Lattice constant a, by material and method

Rh2VSn (Fm-3m): calculated: PBEsol 6.239 Å | experiment: 6.192 Å (Heusler L2_1, quenched two-phase sample)
Eu2CN2O2 (P-3m1): calculated: PBEsol 3.781 Å | experiment: 3.805 Å (powder X-ray diffraction)
Chevrel-phase EuMo6Se8: calculated: PBEsol 9.374 Å | experiment: 9.51 Å (rhombohedral, hexagonal axes)
AgTaN2 (R-3m): calculated: PBEsol 3.121 Å | experiment: 3.141 Å (powder)
delta′-Ti2N (I41/amd): calculated: PBE 4.148 Å; LDA 4.077 Å; r2SCAN 4.129 Å; PBEsol 4.107 Å | experiment: 4.149 Å (δ); 4.14 Å (α, tetragonal); 4.226 Å (tetragonal ordered, annealed at 800 K)
TiS (P63/mmc): calculated: PBE 3.258 Å; LDA 3.183 Å; r2SCAN 3.267 Å; PBEsol 3.207 Å | experiment: 3.299 Å (diffraction); 3.28 Å (NiAs type)
HgCd2 (I4/mmm): calculated: r2SCAN 3.978 Å | experiment: 3.965 Å (MoSi2 type)
La2Cu2In (P4/mbm): calculated: PBE 7.912 Å | experiment: 7.808 Å (X-ray diffraction)
pyrite-type GeN2 (Pa-3): calculated: r2SCAN 4.683 Å; HSE06 4.657 Å; PBEsol 4.687 Å | experiment: 4.67 Å
ScCo3B2 (P6/mmm): calculated: r2SCAN 4.88 Å; PBE 4.898 Å; PBEsol 4.84 Å | experiment: 4.889 Å (298 K)
alpha-NaFeO2-type SrHfN2 (R-3m): calculated: r2SCAN 3.336 Å; PBEsol 3.317 Å; LDA 3.292 Å | experiment: 3.345 Å (powder X-ray diffraction)
ilmenite AgBiO3: calculated: r2SCAN 5.682 Å; PBE 5.766 Å; PBEsol 5.703 Å | experiment: 5.641 Å (neutron powder diffraction)
Y4FeGa12 (Im-3m): calculated: PBE 8.608 Å; r2SCAN 8.554 Å | experiment: 8.565 Å
BaNiS2 (P4/nmm): calculated: PBEsol 4.339 Å; PBE 4.413 Å | experiment: 4.44 Å (tetragonal layered, edge-sharing NiS5 pyramids, single crystal, single-crystal x-ray diffraction); 4.43 Å (tetragonal, single crystal); 4.44 Å (300 K, synchrotron powder XRD)
CaCd2 (P63/mmc): calculated: r2SCAN 5.997 Å; PBEsol 5.982 Å | experiment: 5.993 Å (C14); 5.98 Å (MgZn2 type (C14)); 5.996 Å (C14); 5.99 Å (MgZn2 type)
Gd2BiO2 (I4/mmm): calculated: PBEsol 3.871 Å | experiment: 3.918 Å (powder)